{"compound": "SnGeN2", "space_group": "Ima2", "system": "(001) biaxial strain, ε = -1%", "method": "DFT-PBE", "unit cell dimension a [angstrom]": 5.651, "b [angstrom]": 7.733, "unit cell dimension c [angstrom]": 5.175, "theoretical density [g/cm³]": 6.442, "average nearest-neighbor distance [angstrom]": 1.971, "minimum first-shell distance around Ge [angstrom]": 1.847}
{"compound": "CsHClF", "space_group": "Ima2", "method": "DFT-PBEsol", "unit cell dimension a [angstrom]": 8.328, "b [angstrom]": 6.894, "unit cell dimension c [angstrom]": 6.695, "theoretical density [g/cm³]": 3.256, "average nearest-neighbor distance [angstrom]": 1.750}
{"compound": "AgInSe2", "space_group": "P4/nmm", "system": "(001) biaxial strain, ε = -3%", "method": "DFT-PBEsol", "unit cell dimension a [angstrom]": 3.796, "unit cell dimension c [angstrom]": 12.38, "theoretical density [g/cm³]": 7.088, "average nearest-neighbor distance [angstrom]": 2.706, "minimum first-shell distance around In [angstrom]": 2.690, "maximum first-shell bond length around indium [angstrom]": 3.344, "experiment": "unstrained AgInSe2 (chalcopyrite, I-42d): density 5.81 g/cm³ (X-ray)"}
{"compound": "sphalerite (ZnS)", "method": "DFT-PBE", "unit cell dimension a [angstrom]": 5.448, "theoretical density [g/cm³]": 4.003, "average nearest-neighbor distance [angstrom]": 2.359, "experiment": "a = 5.4 Å (sphalerite 3C, cubic cell), density 4.087 g/cm³ (cubic (-43m), single crystal)"}
{"compound": "BaPbSn2O6", "space_group": "P4/mmm", "system": "pressure: 5 GPa", "method": "DFT-PBEsol", "unit cell dimension a [angstrom]": 4.066, "unit cell dimension c [angstrom]": 8.123, "theoretical density [g/cm³]": 8.382, "average nearest-neighbor distance [angstrom]": 2.195, "minimum first-shell distance around Pb [angstrom]": 2.857, "maximum first-shell bond length around lead [angstrom]": 2.875}
{"compound": "EuCo12C6", "space_group": "R-3m", "method": "PBE+U", "unit cell dimension a [angstrom]": 9.332, "unit cell dimension c [angstrom]": 7.321}
{"compound": "CrAu7", "space_group": "Fm-3m", "method": "DFT-PBEsol", "unit cell dimension a [angstrom]": 8.128, "theoretical density [g/cm³]": 17.70, "average nearest-neighbor distance [angstrom]": 2.874}
{"compound": "SnCdO2", "space_group": "P4mm", "system": "at 1 GPa", "method": "rev-vdW-DF2", "unit cell dimension a [angstrom]": 3.971, "unit cell dimension c [angstrom]": 13.94, "theoretical density [g/cm³]": 5.963, "average nearest-neighbor distance [angstrom]": 2.217, "minimum first-shell distance around Cd [angstrom]": 2.162, "maximum first-shell bond length around cadmium [angstrom]": 2.258}
{"compound": "In5AlN6", "space_group": "P3m1", "system": "(0001) biaxial strain, ε = +0.75%", "method": "DFT-PBE", "unit cell dimension a [angstrom]": 3.523, "unit cell dimension c [angstrom]": 16.99, "theoretical density [g/cm³]": 6.227, "average nearest-neighbor distance [angstrom]": 2.111, "minimum first-shell distance around Al [angstrom]": 1.884, "maximum first-shell bond length around aluminum [angstrom]": 2.094}
{"compound": "NbZr3O8", "space_group": "R-3m", "system": "pressure: 2.5 GPa", "method": "DFT-PBEsol", "unit cell dimension a [angstrom]": 3.554, "unit cell dimension c [angstrom]": 34.74, "theoretical density [g/cm³]": 6.484, "average nearest-neighbor distance [angstrom]": 2.160}
{"compound": "Ga3AlO6", "space_group": "Cm", "system": "(001) biaxial strain, ε = +1%", "method": "DFT-PBE", "unit cell dimension a [angstrom]": 12.43, "b [angstrom]": 3.070, "unit cell dimension c [angstrom]": 5.810, "theoretical density [g/cm³]": 5.129, "average nearest-neighbor distance [angstrom]": 1.884, "minimum first-shell distance around O [angstrom]": 1.856}
{"compound": "WO3", "space_group": "P4/nmm", "system": "(110) biaxial strain, ε = -3%", "method": "DFT-PBE", "unit cell dimension a [angstrom]": 5.299, "unit cell dimension c [angstrom]": 3.864, "theoretical density [g/cm³]": 7.100, "average nearest-neighbor distance [angstrom]": 1.829, "minimum first-shell distance around O [angstrom]": 1.769, "maximum first-shell bond length around oxygen [angstrom]": 1.922, "experiment": "unstrained WO3 (P21/c): density 7.16 g/cm³; unstrained WO3 (tetragonal, P4/nmm): a = 5.25, c = 3.915 Å (above 700 °C)"}
{"compound": "NbW2Mo3C6", "space_group": "P3m1", "system": "+1.5% uniaxial strain along [11-20]", "method": "DFT-r2SCAN", "unit cell dimension a [angstrom]": 2.933, "unit cell dimension c [angstrom]": 17.01, "theoretical density [g/cm³]": 10.64, "average nearest-neighbor distance [angstrom]": 2.192, "minimum first-shell distance around Mo [angstrom]": 2.164, "maximum first-shell bond length around molybdenum [angstrom]": 2.230}
{"compound": "Li5AgCl6", "space_group": "P-3m1", "method": "DFT-PBEsol", "unit cell dimension a [angstrom]": 3.615, "unit cell dimension c [angstrom]": 17.99, "theoretical density [g/cm³]": 2.898, "average nearest-neighbor distance [angstrom]": 2.555, "minimum first-shell distance around Cl [angstrom]": 2.535, "maximum first-shell bond length around chlorine [angstrom]": 2.718}
{"compound": "K3Ca2VO6", "space_group": "Fddd", "method": "PBE+U", "unit cell dimension a [angstrom]": 7.190, "b [angstrom]": 9.760, "unit cell dimension c [angstrom]": 19.88}
{"compound": "Ba2MnAlO5", "space_group": "Imma", "method": "PBE+U", "unit cell dimension a [angstrom]": 5.685, "b [angstrom]": 15.98, "unit cell dimension c [angstrom]": 5.870}
{"compound": "Pb2ZrTiO6", "space_group": "I4/m", "method": "DFT-PBEsol", "unit cell dimension a [angstrom]": 5.652, "unit cell dimension c [angstrom]": 8.116, "theoretical density [g/cm³]": 8.320, "average nearest-neighbor distance [angstrom]": 2.110, "minimum first-shell distance around Pb [angstrom]": 2.628, "maximum first-shell bond length around lead [angstrom]": 3.089}
{"compound": "TiSSe", "space_group": "P-3m1", "method": "PBE+D3(BJ)", "unit cell dimension a [angstrom]": 3.412, "unit cell dimension c [angstrom]": 11.40, "theoretical density [g/cm³]": 4.589, "average nearest-neighbor distance [angstrom]": 2.476, "minimum first-shell distance around Ti [angstrom]": 2.423, "maximum first-shell bond length around titanium [angstrom]": 2.528}
{"compound": "Si2GeSn", "space_group": "Pmma", "system": "-0.8% strain applied along the [100] axis", "method": "DFT (LDA)", "unit cell dimension a [angstrom]": 3.969, "b [angstrom]": 4.060, "unit cell dimension c [angstrom]": 11.55, "theoretical density [g/cm³]": 4.415, "average nearest-neighbor distance [angstrom]": 2.434, "minimum first-shell distance around Si [angstrom]": 2.377}
{"compound": "Li2MnFeO4", "space_group": "P2", "method": "DFT-PBE", "unit cell dimension a [angstrom]": 2.884, "b [angstrom]": 5.916, "theoretical density [g/cm³]": 4.278, "average nearest-neighbor distance [angstrom]": 1.999, "lattice angle β of the conventional cell [degrees]": 90.42, "minimum first-shell distance around O [angstrom]": 1.920}
{"compound": "ScInN2", "space_group": "R-3m", "system": "-0.8% strain applied along the [0001] axis", "method": "DFT-PBEsol", "unit cell dimension a [angstrom]": 3.257, "unit cell dimension c [angstrom]": 15.44, "theoretical density [g/cm³]": 6.592, "average nearest-neighbor distance [angstrom]": 2.261, "minimum first-shell distance around Sc [angstrom]": 2.242, "maximum first-shell bond length around scandium [angstrom]": 2.242}
{"compound": "corundum-type Ti2O3", "space_group": "R-3c", "system": "-0.5% uniaxial strain along [11-20]", "method": "DFT-PBE", "unit cell dimension a [angstrom]": 5.102, "theoretical density [g/cm³]": 4.537, "average nearest-neighbor distance [angstrom]": 2.019, "experiment": "unstrained Ti2O3 (D5_1, R-3c): a = 5.139, c = 13.659 Å; unstrained Ti2O3 (trigonal, R-3c): density 4.6 g/cm³"}
{"compound": "Fe3Co5", "space_group": "Pmm2", "system": "(010) biaxial strain, ε = -1.6%", "method": "DFT-PBEsol", "remark": "doubtful", "unit cell dimension a [angstrom]": 2.399, "b [angstrom]": 7.908, "unit cell dimension c [angstrom]": 4.157, "theoretical density [g/cm³]": 9.733, "average nearest-neighbor distance [angstrom]": 2.391, "minimum first-shell distance around Co [angstrom]": 2.388}
{"compound": "KAg3Se2", "space_group": "C2/m", "system": "(010) biaxial strain, ε = +1.5%", "method": "DFT-r2SCAN", "unit cell dimension a [angstrom]": 16.78, "b [angstrom]": 4.323, "unit cell dimension c [angstrom]": 9.006, "theoretical density [g/cm³]": 5.848, "average nearest-neighbor distance [angstrom]": 2.764, "minimum first-shell distance around Ag [angstrom]": 2.611, "experiment": "KAg3Se2 (C2/m): a = 16.61, b = 4.384, c = 8.759 Å (crystal structure determination, on the paper's own axes)"}